hafnium oxide [I4_1/amd, no. 141], on the lattice of TiO2 by PBE+SOC → computed band-gap energy 4.4 eV [lab value: unstrained HfO2 (phase not stated): band gap = 5.6 eV]
GaAl2As2P [P3m1] by DFT-LDA → heat of formation -0.5 eV per atom
α-CsCl [Pm-3m] by DFT (PBE) → total (electronic + ionic) dielectric constant 10 [lab value: static permittivity = 7.2 (infrared reflectivity oscillator fit)]
MgSiSb2 [I-42d, no. 122] by DFT-LDA → cell volume per atom 29 Å3/atom
Fe2Co2Ni [R3m, no. 160] by EAM (force field) (remark: without LO-TO splitting) → maximum zone-center phonon frequency (no LO-TO splitting) 291 1/cm
ordered W0.5Mo0.5 [R-3m, no. 166], on the lattice of NbMo by DFT (PBEsol) → density of states N(E) averaged over approximately E_F ± 0.2 eV 0.765 states/eV per atom
NbSiC2 [R3m, no. 160] by PET-OMAD-S (machine-learned potential) → Hill shear modulus 76.77 GPa, E_VRH 203.8 GPa, single-crystal elastic constant C11 334.5 GPa, single-crystal elastic constant C12 105.2 GPa, single-crystal elastic constant C13 130.0 GPa, single-crystal elastic constant C33 374.2 GPa
SnSi5 [I-4m2, no. 119], -1.2% uniaxial strain along [100] by HSE06@PBE → computed minimum direct energy gap 0.793 eV
B20 cobalt monogermanide by DFT-LDA → cell volume per atom 12 Å3/atom
CoPt3Ge4 [Pm, no. 6] by DFT (PBEsol) → density of states N(E) averaged over approximately E_F ± 0.2 eV 0.364 states/eV per atom
SrPbTi2O6 [P4/mmm, no. 123], -0.75% biaxial strain in the (001) plane by DFT (r2SCAN) (remark: doubtful) → electron effective mass m* 0.67 m_e
In4Sb2STe8 [C2/m, no. 12] by PET-MAD-S 1.6 (machine-learned potential) (remark: doubtful: it includes the strain energy of another functional's geometry) → heat of formation -0.3 eV per atom
rhombohedral barium titanate, +0.8% biaxial strain in the (10-10) plane by CHGNet 0.3.0+D3(BJ) (machine-learned potential) → cell volume per atom 13 Å3/atom [lab value: unstrained BaTiO3 (R3m): volume = 12.84 Å³/atom (diffraction)]
indium(I) bromide [Cmcm, no. 63], +2% uniaxial strain along [100], other dimensions held by DFT-LDA → strain energy per atom 0.796 meV/atom, longitudinal stress in uniaxial tension (+) or compression (−) 0.731 GPa
manganese monosilicide [P6_3/mmc, no. 194], started as wurtzite by DFT-LDA → computed band-gap energy 0.0 eV [lab value: MnSi (P213): band gap = 0 eV (a metal, no gap)]
PtPdNiSi [Pmc2_1, no. 26] by PET-OMat-S (machine-learned potential) → wavenumber of the lowest-lying optical phonon at the Brillouin zone centre (negative if imaginary) 49.48 1/cm
TiHfCN [P4/mmm, no. 123] by DFT (PBE) → heat of formation -1.4 eV per atom
sodium bismuth sulfide [R-3m, no. 166], at 1.5 GPa by PBE0 → computed band-gap energy 2.8 eV [lab value: NaBiS2 (alloy, Fm-3m): band gap = 1.4 eV (nanostructure, optical absorption)]
ordered MnS0.5Se0.5 [P3m1, no. 156] by DFT (PBE) (remark: not the ground state) → magnetic moment per atom 2.5 μ_B/atom
In4AlBAs6 [P3m1, no. 156] by PET-OMAD-S (machine-learned potential) → bulk modulus K 60 GPa
ScInSi2O7 [C2], +1% uniaxial strain along [010] by DFT-LDA → cell volume per atom 11 Å3/atom
Ca2FeMoO6 double perovskite, +1.5% biaxial strain in the (010) plane by DFT (PBEsol) (remark: doubtful) → longest center-to-vertex distance in the O coordination polyhedron 1.948 Å, ε_⊥ (normal to the (010) plane) -1.495 %
MgIn2GeO6 [P4/mmm, no. 123] by DFT (PBEsol) → density of states N(E) averaged over approximately E_F ± 0.2 eV 0.272 states/eV per atom
Ti2PtPdSi4 [Pm, no. 6], -2% uniaxial strain along [010] by DFT (r2SCAN) → density of states N(E) averaged over approximately E_F ± 0.2 eV 0.376 states/eV per atom, strain energy per atom 1.324 meV/atom, longitudinal stress in uniaxial tension (+) or compression (−) -1.341 GPa
NaO3Cl [P21/m] by DFT (PBEsol) → cell volume per atom 14 Å3/atom [lab value: NaO3Cl (P21/c): volume = 14.67 Å³/atom (diffraction)]
LaTaCl8 [P2, no. 3] by PW91 → computed minimum direct energy gap 2.129 eV
hexagonal sodium antimonide [P6_3/mmc, no. 194], +0.75% biaxial strain in the (0001) plane by DFT (r2SCAN) (remark: without LO-TO splitting) → maximum zone-center phonon frequency (no LO-TO splitting) 203 1/cm
PbBi2Te4, two-dimensional (2D) nanosheet by DFT (PBE) → electron affinity (EA) 4.3 eV
ordered Sc0.5Ga0.5N [R-3m, no. 166] by SevenNet-l3i5 (machine-learned potential) → cell volume per atom 11 Å3/atom
orthorhombic lanthanum scandate by MACE-MPA-0+D3(BJ) (machine-learned potential) → heat of formation -3.8 eV per atom
In2GaPAs2 [Imm2] by PET-OMat-S (machine-learned potential) → cell volume per atom 27 Å3/atom
Ti2V4O9 [P-3c1, no. 165] by PBE+U → heat of formation -2.8 eV per atom